Simulation summary

Ga$_2$AlMo$_3$Sb$_3$ [Fmm2, no. 42], -2.4% biaxial strain in the (100) plane
functional: r²SCAN+SOC
average volume per atom: 16 Å³ per atom

rock-salt TaO
functional: DFT-PBEsol
average volume per atom: 11 Å³ per atom
expt.: volume 10.50 Å³/atom (diffraction)

GaMnGe [P4/nmm, no. 129], -1.2% biaxial strain in the (100) plane
functional: r²SCAN+rVV10
average volume per atom: 15 Å³ per atom

InLiCs$_2$Cl$_6$ [P$\bar{3}$m1, no. 164], -0.75% uniaxial strain along [1-100]
functional: r²SCAN+D3(BJ)-ATM
average volume per atom: 28 Å³ per atom
expt.: unstrained InLiCs2Cl6 (R-3m): volume 28.02 Å³/atom (diffraction)

CuAg$_2$SbSe$_4$ [I$\bar{4}$, no. 82]
functional: PET-MAD-S 1.6 (machine-learned potential)
average volume per atom: 26 Å³ per atom

TlPtHfLi [F$\bar{4}$3m, no. 216]
functional: MACE-MPA-0 (machine-learned potential)
average volume per atom: 17 Å³ per atom

L12 Co$_3$Ta [Pm$\bar{3}$m, no. 221]
functional: DFT-PBEsol
average volume per atom: 12 Å³ per atom
expt.: volume 12.36 Å³/atom (diffraction)

TiGeN$_2$O [Cc, no. 9]
functional: SevenNet-0 (machine-learned potential)
average volume per atom: 16 Å³ per atom

RuNiCaGe$_2$ [I$\bar{4}$m2, no. 119]
functional: r²SCAN+rVV10
average volume per atom: 17 Å³ per atom

ZnP2 [P63/mmc]
functional: HISS+SOC
average volume per atom: 16 Å³ per atom
expt.: ZnP2 (P41212): volume 19.99 Å³/atom (diffraction)

PbCa$_2$S$_3$ [P$\bar{3}$m1, no. 164]
functional: DFT-r2SCAN
average volume per atom: 24 Å³ per atom

CoCeSiGe$_2$ [I4mm, no. 107]
functional: DFT-r2SCAN
average volume per atom: 17 Å³ per atom

RuTa$_5$ [Cmmm, no. 65], +1.5% uniaxial strain along [100]
functional: DFT-r2SCAN
average volume per atom: 17 Å³ per atom

Cu2SbPS8 [C2]
functional: HSE06+D3(BJ)
average volume per atom: 23 Å³ per atom

Li$_2$HOCl [P4mm, no. 99]
functional: HSE06+D3(BJ)
average volume per atom: 11 Å³ per atom

AlZnAu$_2$Mg [P3m1, no. 156]
functional: LAK
average volume per atom: 19 Å³ per atom

AlB4P5 [R3m]
functional: DFT-r2SCAN
average volume per atom: 13 Å³ per atom

KCsSb$_2$SSe$_3$ [P1, no. 1], -2.25% biaxial strain in the (001) plane
functional: DFT-PBEsol
average volume per atom: 34 Å³ per atom

ordered Cd$_{0.2}$Zn$_{0.8}$Se [R3m, no. 160], -0.75% biaxial strain in the (0001) plane
functional: DFT-r2SCAN
average volume per atom: 24 Å³ per atom

CdMg$_5$S$_3$Se$_3$ [Pmm2, no. 25]
functional: DFT-r2SCAN
average volume per atom: 20 Å³ per atom

La2GaAl2Ge [P-6m2], +0.5% biaxial strain in the (0001) plane
functional: WC
average volume per atom: 24 Å³ per atom

CdSn$_4$SeTe$_4$ [R3m, no. 160]
functional: DFT-r2SCAN
average volume per atom: 31 Å³ per atom

YLaO$_2$ [R$\bar{3}$m, no. 166], at 3 GPa
functional: r²SCANh
average volume per atom: 20 Å³ per atom

AuGe2 [C2/c]
functional: DFT-HSE06
average volume per atom: 19 Å³ per atom